DFT-r2SCAN gives tetragonal Ti4TaAg3Al2 [P4mm] a resistivity from phonons at 300 K (in the basal plane) of 32.16 μΩ cm, a resistivity from phonons at 300 K (along c) of 124.0 μΩ cm, an electron-phonon coupling constant λ of 0.586 and an electrons' mean free path at 300 K of 2.750 nm.
r2SCAN+D3(BJ) predicts that trigonal ZrSn3S7Se [P3m1] ([11-20]–[1-100] shear strain: +2.25%) has a mean distance to the nearest neighbour of 2.567 Å, a shortest distance from Zr to its first shell of neighbours of 2.555 Å and a longest distance from Zr to its first shell of neighbours of 2.577 Å.
DFT-PBEsol gives Cu5In [R32] a resistivity from phonons at 300 K (in the basal plane) of 4.547 μΩ cm, a resistivity from phonons at 300 K (along c) of 3.850 μΩ cm, an electron-phonon coupling constant λ of 0.231 and an electrons' mean free path at 300 K of 21.51 nm.
DFT-PBEsol gives monoclinic IrSnSe [P21/c] a lowest optical phonon at the zone centre (negative if imaginary) of 81.02 cm⁻¹.
PET-OMAD-S (machine-learned potential) predicts that rhombohedral SrIrGe2 [R-3m] ((0001) biaxial strain, ε = +1.5%) has a volume of 21.1 Å³ per atom.
DFT-r2SCAN gives SnGeS4 [I-4] a volume of 26.5 Å³ per atom.
DFT-HSE06 predicts that cubic Nd3BaN [Pm-3m] has a calculated band gap of 0.00 eV.
RPA@r2SCAN predicts that tetragonal Nb2CoRh5 [I4/mmm] has a formation energy of -0.47 eV per atom.
PET-OMat-S (machine-learned potential) predicts that Ba2Ga2Al2Se5S3 [P1] has a bulk modulus of 26 GPa.
SevenNet-0 (machine-learned potential) gives hexagonal Tl3AsO4 [P63] a volume of 24.0 Å³ per atom.
DFT-PBEsol predicts that Rb5AgSOTe [P4mm] has an elastic constant C11 of 27.37 GPa, an elastic constant C12 of 5.96 GPa, an elastic constant C13 of 12.58 GPa, an elastic constant C33 of 33.40 GPa and an elastic constant C44 of -0.06 GPa.
DFT-r2SCAN gives scheelite-type BaWO4 [I41/a] (+3% biaxial strain in the (001) plane, other dimensions held) (remark: without LO-TO splitting) a highest zone-center phonon of 924 cm⁻¹. Experiment gives unstrained BaWO4 (scheelite, I41/a) a highest zone-centre phonon of 926 cm⁻¹ (single crystal, 300 K, Raman scattering).
DFT (LDA) predicts that CoAlSi [P21/m] has a bulk modulus of 159 GPa.
PET-MAD-S 1.6 (machine-learned potential) predicts that WZ AlAs has an energy relative to the zinc blende structure of 8.41 meV/atom.
PET-OMAD-S (machine-learned potential) gives SnSiGe2 [R3m] a volume of 24.7 Å³ per atom.
DFT-PBEsol predicts that orthorhombic ordered Zn0.5Cd0.5S0.25Se0.5Te0.25 [Amm2] has a bulk modulus of 56 GPa.